crystal, symmetry, case, functional, remark, calculated VBM–CBM gap [eV], experiment
NiRu3Mo2, "P3m1, No. 156", -, HISS, -, 0.0, -
cubic SrF2, Fm-3m, -, HSE06 hybrid DFT, -, 8.9, -
InPdPtY, "F-43m, No. 216", -, HSE06 hybrid DFT, -, 0.0, -
Al2GaSb3, "P3m1, No. 156", -, DFT-LDA, -, 0.6, -
ordered BeGeP1.5Sb0.5, "C2, No. 5", -, LAK, -, 0.9, -
Hf2CN, Pmma, -, r2SCAN meta-GGA, -, 0.0, -
HgCu2SiSeTe3, "Cm, No. 8", -1.2% uniaxial strain parallel to [100], AM05, doubtful: the gap is so narrow that the bands may be crossed or inverted, 0.1, -
Au3NaK2C6, "C2/m, No. 12", -, CAM-B3LYP, -, 5.1, -
Nb2Se5, "C2/m, No. 12", -, HISS, -, 0.0, -
wurtzite magnesium selenide, "P6_3mc, No. 186", +0.75% (11-20) biaxial strain, r2SCAN+rVV10, -, 3.3, "unstrained MgSe (zinc blende, F-43m): band gap 4.05 eV (300 K)"
Nb3B2, "P4/mbm, No. 127", in the V3B2 lattice, r2SCAN+D3(BJ)+SOC, -, 0.0, -
GaIn2TeSe2, "P3m1, No. 156", +1.6% uniaxial strain parallel to [11-20], r2SCAN+SOC, -, 0.2, -
Mg3NSb, "Pm-3m, No. 221", external pressure of 6 GPa, evGW0@PBEsol, -, 1.6, "Mg3NSb (Pm-3m): smallest direct gap 1.3 eV (film, 295 K, optical absorption onset)"
La4Sb2S3, "P-3m1, No. 164", -, DSH+SOC, -, 0.6, -
pyrite-type lead(IV) oxide, -, -, CAM-B3LYP, -, 2.4, "PbO2 (β, P42/mnm): optical gap 1.7 eV"
CuPt2W, "P4/mmm, No. 123", +1.5% (100) biaxial strain, HSE06 hybrid DFT, -, 0.0, -
Y3TaS7, Cmcm, -, DD-PBE0, -, 1.5, -
AgY5, "P4/mmm, No. 123", -, GGA-PBEsol, -, 0.0, -
In6Cd2Sr2O12Te, "Fmm2, No. 42", -, DSH, -, 3.0, -
Al4Ga2NiY, "P4/mmm, No. 123", -, SCAN+rVV10, -, 0.0, -
BiGaO3, R-3, -, DD-r2SCANH, -, 5.0, -
RbCsTe, "P4/nmm, No. 129", -, HSE06 hybrid DFT, -, 2.6, -
AlIn2N3, "P3m1, No. 156", -1.5% uniaxial strain parallel to [0001], WC, -, 0.4, -
ordered NaHf1.5Zr0.5N3, "Cm, No. 8", -, HSE06 hybrid DFT, -, 2.9, -